Calculated properties

K2NiF6 [#225] by r²SCAN+U → atomic volume 14 Å³ per atom
Tl4BSe3Cl [#160] by r²SCAN → magnetic moment 0.0 Bohr magnetons per atom
Li2SrGeO4 [#121] by r²SCAN, for one domain at 0 K → absolute value of the piezoelectric charge constant d33 along the c axis 0.0 pC/N
NaHF2 [I4/mcm] by r²SCAN → atomic volume 10 Å³ per atom [observed: NaHF2 (R-3m): volume 11.98 Å³/atom (diffraction)]
SnC2O4 [#15] by r²SCAN+rVV10 (remark: without LO-TO splitting) → highest Γ-point phonon frequency 1653 cm-1
SrAc2Te7 [Cmmm] by r²SCAN+rVV10 → magnetic moment 0.0 Bohr magnetons per atom
CdI2-type ZrSe2 by G0W0 with spin-orbit coupling → theoretical energy band gap 1.2 eV [observed: band gap 1.12 eV (single crystal, optical absorption)]
NaCaCu2As2 [P-3m1] by r²SCAN → electron-phonon resistivity at 300 K 13 micro-ohm cm
BiSe2 [#12] by r²SCAN with spin-orbit coupling → E_inv (r2SCAN, negative for inverted bands) 0.55 eV
CaEr2Hg6 [P6/mmm] by r²SCAN → atomic volume 24 Å³ per atom
MoTeO6 [P1], no spin by r²SCAN → atomic volume 12 Å³ per atom
Cd3(BO3)As [#194] by r²SCAN → atomic volume 15 Å³ per atom
LiN2 [#194] by linear response in r²SCAN → λe-ph 0.34
Li3Y3PbBi2 [#187] by r²SCAN → ρ_calc 6.99 g/cm³, energy relative to competing phases 30 meV/atom, atomization energy per atom 3.45 eV/atom, total density of states (TDOS) at EF 0.33 per eV per atom
CaCuSi [#194] by r²SCAN+rVV10 → smallest principal value of ħω_p 2.34 eV, solar absorption efficiency of a flat surface 39 %, LSPR quality factor −ε′/ε″ (λ = 633 nm) 0.70, spectral reflectance at 633 nm 61 %
MoAl5 [#182] by PBEsol, Reuss's bound at 300 K → PBEsol Reuss bulk modulus KR at 300 K 120.9 GPa
LiFe2Co2P12 [#12] by a learned potential, quasi-harmonic to first order, on a structure that the potential relaxed and DFT didn't → mean linear thermal expansivity at 300 K calculated with a machine-learned force field (MLFF) 8.0 ppm/K, mean linear thermal expansion coefficient from 300 to 1000 K predicted by a machine-learning potential 9.1 ppm/K, average Grüneisen parameter at 300 K from a machine-learning potential 1.43, (∂P/∂T)_V at 300 K from a machine-learned interatomic potential 3.59 MPa/K
LiPt2Cu [#25] by GGA-PBEsol → 300 K nanowire resistivity for a square cross section 8 nm on a side 8.1 micro-ohm cm
YNi2Be3 [P6/mmm] by GGA-PBEsol → electron-phonon resistivity at 300 K 16 micro-ohm cm
Na2CaHg [#99] by r²SCAN+rVV10, from the optical spectrum → conduction-electron plasma energy 4.52 eV
Mg2Ir3Al2 [I4/mmm] by r²SCAN → ρ_calc 10.90 g/cm³, energy relative to competing phases 21 meV/atom, atomization energy per atom 5.35 eV/atom, total density of states (TDOS) at EF 0.14 per eV per atom
tetradymite-type Hf2PTe2 [R-3m] by GGA-PBEsol → lowest principal resistivity ρ_min at 300 K (phonon scattering only) 27.42 micro-ohm cm, resistivity anisotropy ρ_max/ρ_min 2.69, Ziman resistivity ρe-ph at T = 77 K 6.27 micro-ohm cm, temperature coefficient of the phonon-limited resistivity at 300 K 0.36 % per K, electron mean free time in the Drude model at 300 K 9.2 fs, PBEsol plasma energy 3.92 eV
zircon-type ScVO4 [I41/amd] by HSE → theoretical direct band gap 4.17 eV [observed: optical gap 3.49 eV (77 K, lowest band of the luminescence excitation spectrum)]
CuPSe [#9] by r²SCAN → energy relative to competing phases 19 meV/atom